Calculated properties

* L10 FeNi, under uniaxial strain of +2.4% in the [001] direction, other dimensions fixed: EAM (force field) elastic strain energy 7.166 meV/atom, uniaxial stress σ (positive in tension) 8.738 GPa
* CeY3Rh4P4 [C2], +2% biaxial strain in the (001) plane: r2SCAN calculated electronic band gap 0.00 eV
* hexagonal HfSiC2 [P6_3mc, No. 186]: GLLB-SC calculated electronic band gap 2.18 eV
* triclinic Ba3PbW2O6F8 [P1, No. 1]: PBEsol calculated lowest direct band-gap energy E_dir 3.525 eV
* ScAl3S4F4 [P3m1], on the lattice of Al3GaS4F4: r2SCAN+D3(BJ) c33 35.38 GPa, c44 8.65 GPa, Poisson's ratio (Voigt–Reuss–Hill average) 0.350
* BaNb3O8 [C2/m]: BEEF-vdW D(E) averaged from about 0.4 eV below to about 0.4 eV above EF 0.457 states/eV per atom
* triclinic C10H12Br2CuN4O2 [P-1, No. 2], pressure: 2 GPa: rVV10 maximum spin magnetic moment on a single atom 0.482 μB
* rhombohedral Al3BP4 [R3m, No. 160]: PBEsol calculated electronic band gap 1.01 eV
* tetragonal Mn5Au3 [P4/mmm, No. 123]: PBEsol (remark: not the ground state) density 12.20 g cm⁻³, ⟨dNN⟩ 2.671 Å, lattice parameter a 2.865 Å, c-axis lattice parameter 14.35 Å, average distance from the Mn site to its 12 nearest neighbors 2.746 Å
* cubic K2UBr6 [Fm-3m, No. 225]: PBEsol maximum spin magnetic moment on a single atom 1.920 μB
* BaAgAlF6 [P312]: PBEsol formation energy from the elements -3.04 eV atom⁻¹
* rhombohedral In8As7Sb [R3, No. 146], [11-20] axis strained uniaxially by -3%: PBE0 calculated electronic band gap 0.65 eV
* trigonal HfTi3Bi2P2 [P3m1, No. 156]: PET-MAD-S 1.6 (machine-learned potential) (remark: without LO-TO splitting) maximum zone-center phonon frequency (no LO-TO splitting) 400 cm⁻¹
* Mg3HfTi2Cu6 [Cmmm]: MACE-MPA-0 (machine-learned potential) volume per atom 15.5 Å³ per atom
* cubic SrCu3Ge4O12 [Im-3, No. 204]: MACE-MPA-0 (machine-learned potential) (remark: without LO-TO splitting) maximum zone-center phonon frequency (no LO-TO splitting) 584 cm⁻¹
* orthorhombic Cr5PtPdNi3 [Amm2, No. 38]: PET-OMat-S (machine-learned potential) Hill-averaged shear modulus GH 105.1 GPa, Hill Young's modulus EH 271.7 GPa, Poisson's ratio (Voigt–Reuss–Hill average) 0.292, polycrystalline longitudinal sound velocity 5.923 km s⁻¹, transverse wave speed cT in a polycrystalline solid 3.208 km s⁻¹, θD from elastic constants 465.6 K
* orthorhombic Sr4AuCu3 [Pmm2, No. 25]: MACE-MPA-0 (machine-learned potential) formation energy from the elements -0.26 eV atom⁻¹
* Nb7Co6 [R-3m], +1% uniaxial strain along [11-20]: r2SCAN volume per atom 14.1 Å³ per atom
* beta-TeO2 [Pbca, No. 61], -4.5% biaxial strain parallel to (001): MACE-MPA-0+D3(BJ) (machine-learned potential) volume per atom 15.1 Å³ per atom [experiment: unstrained TeO2 (Pbca): volume = 15.36 Å³/atom (diffraction)]
* Ti6RuGa2 [P-62m]: HSE06 volume per atom 16.2 Å³ per atom
* rhombohedral In2Ga3P4Sb [R3m, No. 160]: PET-MAD-S 1.6 (machine-learned potential) formation energy from the elements -0.35 eV atom⁻¹
* tetragonal Zr2Pd2InBi [I-42d, No. 122]: DD-r2SCANH calculated electronic band gap 0.64 eV
* monoclinic C8H8N4O2 [P2_1/c, No. 14], pressure: 1.5 GPa: r2SCAN+D3(BJ) volume per atom 8.1 Å³ per atom [experiment: C8H8N4O2 (P21/c) at ambient pressure: volume = 8.95 Å³/atom (100 K, diffraction)]
* trigonal TlNO2 [P3_121, No. 152], -2.4% biaxial strain parallel to (0001): HSE06 calculated lowest direct band-gap energy E_dir 3.127 eV, elastic strain energy 2.589 meV/atom, half-trace of the in-plane stress tensor (compression negative) -0.801 GPa